| formula | symmetry | case | theory | remark | result | lab value |
|---|---|---|---|---|---|---|
| LaCoGe | P4/nmm | -2.25% biaxial strain in the (001) plane | PBEsol+DMFT | - | maximum long-time d-shell magnetic moment in the paramagnetic phase 0.329 μB; highest instantaneous on-site magnetic moment of the d electrons 1.442 μB; QP mass enhancement 1.556 | - |
| high-pressure clinoenstatite (MgSiO3) | C2/c | - | mBEEF | - | strong-absorption onset (α = 10 μm⁻¹) 7.611 eV; optical reflectivity at a wavelength of 589 nm 5.833 %; refractive index at 589 nm 1.637; extinction coefficient at 589 nm 0.000; refractive index at 193 nm 1.836; extinction coefficient at 193 nm 0.020 | MgSiO3 (phase not stated): refractive index 1.65 (at 589 nm) |
| Ru2PdNiSiGe3 | Pm | - | r2SCAN meta-GGA | doubtful: a label or description may not fit the structure that was computed | configurational energy (Cm ordering taken as zero) -1.005 meV per atom | - |
| ZrNbSiGe | Pmmm | +0.5% biaxial strain in the (100) plane | r2SCAN meta-GGA | - | volume 17.6 Å^3/atom | - |
| W2ReS6 | P-6m2 | - | rVV10 | - | heat of formation -0.70 eV atom⁻¹ | - |
| Ti5ZnGa2 | I4/mmm | - | SevenNet-0 (machine-learned potential) | without LO-TO splitting | ω_max(Γ) 219 cm-1 | - |
| NiCo6Ge | P-6m2 | - | r2SCAN meta-GGA | - | magnetization M 1.36 μB per atom | - |
| Co2Ga2Ge | P-3m1 | -2% biaxial strain in the (0001) plane | r2SCAN meta-GGA | - | average DOS within approximately ±0.2 eV of the Fermi level 0.583 states/eV per atom; mean in-plane stress (negative in compression) -7.110 GPa | - |
| LaNiCd | P-62m | - | MACE-MPA-0 (machine-learned potential) | without LO-TO splitting | ω_max(Γ) 146 cm-1 | - |
| In2GaS | Cmcm | (010) plane strained biaxially by -2% | SCAN+rVV10 | - | average DOS within approximately ±0.2 eV of the Fermi level 0.329 states/eV per atom | - |
| Ag7Ga | Pmmm | - | PET-OMAD-S (machine-learned potential) | - | min. optical phonon freq. at Γ (imag. as negative) 57.62 cm-1 | - |
| ZnAc2O4 | I4/mmm | - | DFT (PBEsol) | - | volume 14.6 Å^3/atom | - |
| PbMoSe3Te | Pm | - | PBEsol+DMFT | - | maximum long-time d-shell magnetic moment in the paramagnetic phase 0.219 μB; highest instantaneous on-site magnetic moment of the d electrons 1.821 μB; QP mass enhancement 1.071 | - |
| Mg3Au2Hg2Sb4 | P-3m1 | - | PET-OMAD-S (machine-learned potential) | - | heat of formation -0.17 eV atom⁻¹ | - |
| ZrNb2ReS8 | P3m1 | - | DFT-LDA | - | average DOS within approximately ±0.4 eV of the Fermi level 0.593 states/eV per atom | - |
| Ag2CdSiSe4 | I-42m | - | PET-MAD-S 1.6 (machine-learned potential) | - | stiffness matrix element C44 18.39 GPa; Poisson's ratio (Voigt–Reuss–Hill average) 0.371; longitudinal wave velocity of the polycrystalline aggregate 3.624 km s⁻¹; transverse sound velocity v_t of the polycrystalline aggregate 1.640 km s⁻¹; Debye temperature Θ_D from the average sound velocity 186.5 K | - |
| Al4N2AsSb | P3m1 | at 20 GPa | DFT (PBEsol) | - | volume 13.6 Å^3/atom | - |
| BaSr4SnS6 | C2/m | - | sX-LDA | - | theoretical lowest direct band-gap energy E_dir 2.562 eV; median optical transition energy 5.615 eV | - |
| Ru12Al2Ga | I4/m | - | rSCAN | - | average DOS within approximately ±0.4 eV of the Fermi level 1.141 states/eV per atom | - |
| Mn2CoCd | F-43m | - | r2SCAN meta-GGA | not the ground state | magnetization M 2.26 μB per atom | - |
| Cu4Ag2Al9 | C2 | - | DFT (PBEsol) | - | volume 14.7 Å^3/atom | - |
| β-TeO2 | - | at 6 GPa | r2SCAN+D3(BJ) | - | volume 13.5 Å^3/atom | TeO2 (Pbca) at ambient pressure: volume 15.36 Å³/atom (diffraction) |
| CdBe4S3Te2 | Imm2 | - | DFT (PBEsol) | - | electron band mass 0.56 m_e | - |
| BeGa2Te4 | I-4 | +1% biaxial strain in the (001) plane | PBEsol+D3(BJ) | - | reciprocal of the direction-averaged inverse hole effective mass 0.235 m_e | - |